compound; symmetry; system; theory; remark; result; expt.
Mn4OF6; Ccce; -; PBE+U; -; net magnetic moment 0.00 μB per atom; -
NaLi5Mn3F18; C2; -; DFT (r2SCAN); -; net magnetic moment 0.33 μB per atom; -
wurtzite CdS; P63mc; -; DFT (PBE); without LO-TO splitting; highest zone-center phonon frequency 281 cm⁻¹; CdS (F-43m): highest zone-centre phonon 246 cm⁻¹ (film, 4.1 nm, 100 K, in situ resonant Raman)
Al4PBi2Sb; P3m1; -; vdW-DF-cx; -; calculated band gap 0.00 eV; -
BaZnAsF; P4/nmm; -; DFT (r2SCAN); -; formation energy -2.13 eV per atom; -
Ga2AlAs3 (gallium aluminum arsenide); Imm2; +1% (001) biaxial strain; SevenNet-l3i5 (machine-learned potential); -; volume 24.0 Å³ per atom; -
ordered W0.5Mo0.5Se0.5Te1.5; P3m1; -; DFT (PBE); doubtful: it includes the strain energy of another functional's geometry; formation energy -0.23 eV per atom; -
Sn6N (tin nitride); P-31c; -; rev-vdW-DF2; doubtful; density of states within about 0.4 eV of the Fermi level 0.552 states/eV per atom; -
perovskite NaSbO3; Pnma; Pna2_1 starting structure; DFT (PBEsol); -; calculated smallest direct gap 1.456 eV; NaSbO3 (ilmenite, R-3): band gap 3.6 eV
LuAlO3; C2/m; -; PET-OMat-S+D3(BJ) (machine-learned potential); -; volume 11.2 Å³ per atom; -
InSe; -; sheet, +0.5% biaxial strain in its plane; hybrid DFT (HSE06); -; electron affinity 4.29 eV; -
TiSiC2; P3m1; +1% axial strain along [0001] at fixed cross-section; DFT (PBEsol); doubtful; mean electronic relative permittivity 14.13; -
elpasolite Cs2LiYCl6; -; -; DFT (PBEsol); -; calculated smallest direct gap 4.846 eV; band gap 7.5 eV (estimate from optical spectroscopy)
KBiO2; R-3m; -; DFT (r2SCAN); -; hole mass (harmonic mean over directions) 2.220 m_e; -
GaAl2P3 (gallium aluminum phosphide); Imm2; at the lattice parameters of GaAl2As3; PBE0@PBE; -; calculated smallest direct gap 3.191 eV; -
InS; P63mc; -; hybrid DFT (HSE06); -; calculated smallest direct gap 1.609 eV; InS (β, orthorhombic): smallest direct gap 2.58 eV